DFT results

1. ordered GeS0.2Te0.8 (Cm), +2.4% biaxial strain in the (001) plane, other dimensions held: PET-OMAD-S (machine-learned potential) strain energy 7.389 meV per atom, mean in-plane normal stress in the tension-positive convention 1.881 GPa
2. alpha-Si3N4: PBE0@PBE theoretical lowest direct band-gap energy E_dir 6.898 eV; vs experiment: optical gap 5.6 eV (powder, diffuse reflectance edge)
3. CdAl (Pm-3m): PET-MAD-S 1.6 (machine-learned potential) V/N 20 A^3/atom
4. 4H-SiC (P63mc), at 7.5 GPa: GFN1-xTB (tight binding) (remark: without LO-TO splitting) top zone-centre optical mode 797 1/cm; vs experiment: SiC (3-layer polytype, F-43m) at ambient pressure: highest zone-centre phonon 795 cm⁻¹ (Raman)
5. MnP-type CrP (Pnma), -1.5% biaxial strain in the (100) plane: PBE distance from chromium to the furthest atom in its first coordination sphere 2.389 Å, out-of-plane strain ε⊥ for the (100) orientation 1.137 %
6. ordered Cd0.5Zn0.5S (R3m): HSE06@PBE theoretical lowest direct band-gap energy E_dir 2.370 eV
7. Mg2GeSiO6 (Cc): RPBE+D3 effective mass of electrons 0.44 m0
8. ordered Sn0.2Si0.8C (I-4m2), -1.5% biaxial strain in the (100) plane: PBEsol V/N 11 A^3/atom
9. TiTaC2 (Pmmn), +4.5% shear strain between [001] and [100]: PET-MAD-S 1.6 (machine-learned potential) strain energy 15.62 meV per atom, shear stress τ 10.62 GPa
10. TiSn4S8Se2 (P3m1): HSE06 theoretical lowest direct band-gap energy E_dir 0.799 eV
11. ordered Ta0.5Nb0.5P (P-6m2), at 16 GPa: PBE frequency of the lowest Γ-point optical mode (negative values denote imaginary frequencies) 199.6 1/cm
12. DyPtBi (F-43m): PBE V/N 26 A^3/atom
13. ordered Hf0.5Ti0.5Cl3 (P312), at 3 GPa: PBE+D3(BJ) electronic density of states near the Fermi level (within about 0.2 eV) 0.674 states/eV per atom, near-EF spin polarization 99.71 %, maximum local spin moment 1.257 μ_B
14. Ta4NbMo3C4 (Pm): PBEsol electronic density of states near the Fermi level (within about 0.4 eV) 0.390 states/eV per atom
15. GaAl2N3 (Cm), Cm order with 50% unlike pairs: PBE0@PBE theoretical energy gap 5.1 eV; vs experiment: GaAl2N3 (alloy, P63mc): band gap 4.87 eV (film, optical transmittance and reflectance)
16. BiSbTe3, ultrathin sheet, +1.5% biaxial strain in its plane: PBEsol theoretical energy gap 0.6 eV
17. Ru2PtAg (P3m1): PBE electronic density of states near the Fermi level (within about 0.4 eV) 0.708 states/eV per atom
18. Li2H (P-3m1): r2SCAN V/N 12 A^3/atom
19. MoRu (P4/mmm): revPBE electronic density of states near the Fermi level (within about 0.2 eV) 1.027 states/eV per atom, average vF 6.216 10⁵ m/s
20. BiSb3Se4Te2 (Pm), +3% biaxial strain in the (001) plane, other dimensions held: TPSS effective mass of electrons 0.14 m0
21. Pb2HfTiO6 (P21/c): PBE (remark: doubtful) effective mass of electrons 0.72 m0
22. ordered Cd0.5Hg0.5Se (P3m1), +2.4% uniaxial strain along [1-100], other dimensions held: PET-OMAD-S (machine-learned potential) strain energy 3.502 meV per atom, uniaxial stress (+ tensile, − compressive) 1.629 GPa
23. ordered Sn0.25Si0.25Ge0.5 (P3m1): LDA (remark: doubtful: it includes the strain energy of another functional's geometry) enthalpy of formation 0.1 eV per atom
24. Pb9Si7 (Cm): PET-MAD-S 1.6 (machine-learned potential) V/N 31 A^3/atom